Calculated properties

- cubic rubidium hexafluoromanganate(IV), +1.6% (111) biaxial strain: AM05 cell volume per atom 18 A^3/atom [measured: unstrained Rb2MnF6 (Fm-3m): volume = 16.64 Å³/atom (diffraction)]